Simulation summary

Q: What does BLYP give for beta-AlCo?
A: The average volume per atom is 12 Å³ per atom.

Task: estimate the GGA-PBE result for TaNbO5 (I4mm).
Answer: average volume per atom 19 Å³ per atom

Task: estimate the PBE+D3(BJ) result for TaW2MoSe8 (Pmm2) (+2% biaxial strain in the (010) plane).
Answer: E_strained − E_unstrained 10.55 meV per atom and avg. in-plane stress (+ = tension) 4.144 GPa

Q: What does GGA-PBE give for trigonal GaInNSb (P3m1)?
A: The softest optical mode frequency at q = 0 (negative if unstable) is 55.45 cm⁻¹.

Q: What does GGA-PBEsol give for tetragonal SSeSn2 (P4/mmm) (+1.6% axial strain in the [100] direction)?
A: The softest optical mode frequency at q = 0 (negative if unstable) is -63.47 cm⁻¹.

Task: estimate the r²SCAN result for orthorhombic Ge5SiSn4 (Imm2) (uniaxial strain ∥ [010]: +3%, transverse dimensions constant).
Answer: mean nearest-neighbor separation 2.593 Å, shortest Sn–neighbor distance in the first coordination shell 2.615 Å and largest Sn–ligand distance in the first coordination shell 2.798 Å

Q: What does r2SCANh give for MgMnSe2 (P-4m2)?
A: The largest local magnetic moment (spin contribution) is 4.422 μB.

Task: estimate the WC result for HfTi4Se10 (P-3m1).
Answer: electronic DOS in a window of about ±0.4 eV centered on the Fermi energy 0.292 states/eV per atom

Q: What does DFT-LDA give for tetragonal Cd3Se2SnTe2 (P4mm)?
A: The electronic DOS in a window of about ±0.2 eV centered on the Fermi energy is 0.272 states/eV per atom.

Task: estimate the GGA-PBE result for a sheet of ReWSe4.
Answer: electronic DOS in a window of about ±0.2 eV centered on the Fermi energy 0.283 states/eV per atom

Task: estimate the r²SCAN result for a nanosheet of iridium oxide (IrO2) (isotropic in-plane strain of +1%).
Answer: computed energy band gap 0.0 eV

Q: What does GGA-PBEsol give for tetragonal Co-Pt-Ni compound Co3Pt2Ni3 (P-4m2) (-1% biaxial strain parallel to (001))?
A: The average volume per atom is 12 Å³ per atom.

Task: estimate the PET-OMAD-S (machine-learned potential) result for trigonal CdPb2SeTe2 (P3m1) (pressurized to 3 GPa).
Answer: modulus of rigidity (Hill average) 24.55 GPa, polycrystalline Young's modulus (Hill) 64.98 GPa, elastic stiffness constant C11 87.60 GPa, elastic stiffness constant C12 41.90 GPa, elastic stiffness constant C13 51.20 GPa and elastic stiffness constant C33 88.26 GPa

Q: What does PET-OMat-S (machine-learned potential) give for Hf2ZrTiN4 (Cm)?
A: The modulus of rigidity (Hill average) is 136.9 GPa, the polycrystalline Young's modulus (Hill) is 346.1 GPa, the Poisson's ratio from the Hill-averaged bulk and shear moduli is 0.264, the longitudinal sound speed in the polycrystalline material is 6.502 km/s, the aggregate shear-wave velocity VS is 3.680 km/s and the θD from elastic constants is 542.4 K.

Task: estimate the DFT-LDA result for cubic Cd4O7Te (F-43m).
Answer: formation enthalpy -1.1 eV per atom

Task: estimate the rev-vdW-DF2 result for hexagonal AsMn2P2 (P63/mmc) (fixed Mn2SbP2 cell).
Answer: mean nearest-neighbor separation 2.358 Å and average of the 6 shortest interatomic distances from the As site 2.567 Å

Task: estimate the HSE06@PBE result for a sheet of Pt3GeSe4 (remark: doubtful: the step to a band edge, which was taken from another method's bands, may not hold here).
Answer: electron affinity 5.3 eV

Q: What does GGA-PBEsol give for rhombohedral hafnium zirconium oxide (HfZrO4) (R-3m)?
A: The formation enthalpy is -3.6 eV per atom.

Q: What does GGA-PBE give for hexagonal tantalum telluride (TaTe2) (P63mc)?
A: The computed energy band gap is 0.0 eV.
Measurements on TaTe2 (C2/m) find a band gap of 0 eV (metallic, no gap).

Q: What does r²SCAN give for trigonal GeS2Se8Sn4 (P3m1)?
A: The CBM effective mass is 0.49 m_0.

Q: What does r²SCAN give for orthorhombic Cd3PbSeTe4Zn (C222)?
A: The CBM effective mass is 0.20 m_0.

Q: What does EAM (force field) give for Ni3Au (Pm-3m) (remark: without LO-TO splitting)?
A: The ω_max(Γ) is 249 cm⁻¹.

Task: estimate the r²SCAN result for monoclinic Ti-W compound TiW3 (C2/m).
Answer: electronic DOS in a window of about ±0.2 eV centered on the Fermi energy 0.688 states/eV per atom

Q: What does PBE+D3 give for a nanosheet of H2O2Zn?
A: The ionization energy is 4.1 eV.

Q: What does GGA-PBEsol give for trigonal SSe2Zn3 (P3m1) (+0.5% axial strain in the [1-100] direction)?
A: The average volume per atom is 21 Å³ per atom.

Q: What does GGA-PBEsol give for orthorhombic cadmium zinc oxide (CdZnO2) (Pmc21) ((010) plane strained biaxially by +2.25%, remaining dimensions unchanged)?
A: The softest optical mode frequency at q = 0 (negative if unstable) is 63.31 cm⁻¹.

Task: estimate the DFT-LDA result for a nanosheet of SSb8Se6Te5 (remark: doubtful).
Answer: electron affinity 4.2 eV

Q: What does r²SCAN give for monoclinic magnesium zinc sulfide (Mg3ZnS4) (C2/m) (-2.4% biaxial strain parallel to (010))?
A: The largest Zn–ligand distance in the first coordination shell is 2.550 Å and the εzz (z normal to the (010) plane) is 1.516 %.

Q: What does DFT-LDA give for SbBN2 (P-6m2)?
A: The electronic DOS in a window of about ±0.2 eV centered on the Fermi energy is 0.534 states/eV per atom and the mean Fermi speed is 5.172 10⁵ m/s.

Q: What does GGA-PBEsol give for monoclinic GePd2Pt2Si3 (Pm) (-1.6% biaxial strain parallel to (001))?
A: The electronic DOS in a window of about ±0.2 eV centered on the Fermi energy is 0.292 states/eV per atom, the E_strained − E_unstrained is 5.730 meV per atom and the avg. in-plane stress (+ = tension) is -3.762 GPa.

Q: What does rev-vdW-DF2 give for monoclinic Se (P21/c) (-1% biaxial strain parallel to (001))?
A: The computed energy band gap is 0.9 eV.
Experimentally, unstrained Se (β, P21/c) has a band gap of 1.74 eV.

Q: What does HSEsol give for hexagonal calcium silver arsenide (CaAgAs) (P63/mmc) (fixed SrAgAs cell)?
A: The computed energy band gap is 0.0 eV.